First-principles data

compound  symmetry  system  method  remark  result  experiment
2H-WSe2  P63/mmc  neutral Se interstitial, under +2.4% of biaxial strain in the (0001) plane, 24-atom cell  optB88-vdW  doubtful  net spin moment of the cell 0.206 μB; largest spin moment on one atom 0.089 μB  -
BeBrCl  #46  -  DFT-LDA  doubtful: it includes the strain energy of another functional's geometry  energy of formation -1.45 eV/atom  -
fcc Li  -  neutral B(i) center, 36-atom cell, from the pure elements  r2SCAN meta-GGA  -  defect formation energy 1.79 eV  -
Pt2Pd3  #71  -  EAM (force field)  -  bulk modulus 261 GPa  -
TiTaNbC3  #156  Mo(Ta) center, 1 in 4  r2SCAN meta-GGA  -  substitution energy 1.65 eV  -
ordered InGa0.5Al0.5O3  #187  Hg(In) center, 1 in 6  DFT (PBEsol)  -  net spin moment of the cell 1 μB; largest spin moment on one atom 0.142 μB  -
ordered Mg0.5Zn0.5O  #123  -  PBE0  -  calculated band gap 4.19 eV  Mg0.5Zn0.5O (alloy, P63mc): band gap 4.5 eV (film)
InAuNiSn  P3m1  (11-20) surface, 4.2 Å film  vdW-DF2  doubtful: it includes the strain energy of another functional's geometry  surface energy 0.46 J/m2  -
SnGe2SeTe2  #156  -  DFT (PBE)  -  elastic Debye temperature 207.0 K  -
CoPdAs  Pnma  -  DFT (PBE)  -  density of states within about 0.4 eV of the Fermi level 0.484 states/eV per atom  -
zinc-blende SiGe  F-43m  (110) surface, 5.9 Å film, hydrogen-capped  HSE06@PBE  -  electron affinity 2.89 eV  -
MgZn4O5  I4/mmm  Sn substituting for Zn (site 2 of 2), 1 in 20  DFT-LDA  doubtful: it includes the strain energy of another functional's geometry  substitution energy 2.56 eV  -
RuAl  #166  under -1.5% of biaxial strain in the (111) plane  DFT (PBE)  -  density of states within about 0.4 eV of the Fermi level 0.711 states/eV per atom  -
Ca2Au2Pb  #127  (100) slab, 11.9 Å film  r2SCAN meta-GGA  doubtful: it includes the strain energy of another functional's geometry  surface energy 0.85 J/m2  -
FeSe  #129  -  RPBE  doubtful  density of states within about 0.2 eV of the Fermi level 0.756 states/eV per atom; mean Fermi velocity 2.492 10⁵ m/s  -
hexagonal WN  #187  (11-20) slab, 5.7 Å film  DFT (PBE)  -  surface energy 1.64 J/m2  -